First-principles data

Compound, Symmetry, Case, Method, Average volume per atom [A^3/atom], expt.
monoclinic K2LaBiTe4, "P2/m, monoclinic", -, DFT-HSE06, 38.3, -
La3SnSe3, P4/nmm, -, r²SCAN+rVV10, 28.5, -
colquiriite-type LiSrCrF6, -, -, r²SCAN+U, 13.3, -
TiCu2P2, P-3m1, -, DFT-r2SCAN, 14.2, -
hexagonal HfFe3B2, "P6/mmm, hexagonal", ISPIN = 1, DFT-PBE, 10.4, -
Li2CuO2, Immm, -, DFT-r2SCAN, 9.7, volume 9.80 Å³/atom (diffraction)
trigonal Rb2PtC2, "P-3m1, trigonal", -, DFT-r2SCAN, 26.3, volume 26.08 Å³/atom (diffraction)
monoclinic Li7MgSi2, "P21/m, monoclinic", -, DFT-PBE, 15.8, -
tetragonal LiGaS2, "I-42d, tetragonal", -, DFT-PBEsol, 19.7, LiGaS2 (Pna21): volume 20.01 Å³/atom (diffraction)
orthorhombic PtCdPb, "Pnma, orthorhombic", -, DFT-r2SCAN, 22.2, -
tetragonal MgGeP2, "P-4m2, tetragonal", -, DFT-HSE06, 21.9, -
Ca2CrSbO6, P21/c, -, r²SCAN+U+rVV10, 11.4, -
trigonal MnTcI6, "P-31m, trigonal", -, r²SCAN+U+rVV10, 36.4, -
tetragonal Cs2PdI6, "I4/mmm, tetragonal", -, DFT-PBE, 44.2, -
hexagonal Hf3Ta2Ir3, "P63/mcm, hexagonal", -, DFT-PBEsol, 17.8, -
Pa3RuPt2P3, P-6m2, -, DFT-PBEsol, 18.1, -
monoclinic B2O2NH, "Cc, monoclinic", -, DFT-HSE06, 6.2, -
tetragonal Mn5B3, "I4/mcm, tetragonal", -, DFT-PBE, 8.9, -
orthorhombic FeTe, "Cmme, orthorhombic", -, r²SCAN+U+rVV10, 26.5, FeTe (P63/mmc): volume 17.67 Å³/atom (diffraction)
orthorhombic Ag2SiS3, "Cmc21, orthorhombic", -, r²SCANh, 21.4, -
tetragonal SrPb, "P4/mmm, tetragonal", -, DFT-PBE, 34.6, SrPb (Cmcm): volume 35.66 Å³/atom (diffraction)
tetragonal CsAu2Sb, "I41/amd, tetragonal", -, DFT-HSE06, 41.5, -
Ba3Ir(CN)3, P63/m, -, DFT-r2SCAN, 21.6, -
tetragonal Ti2CuAl5, "P4/mmm, tetragonal", -, DFT-r2SCAN, 14.9, -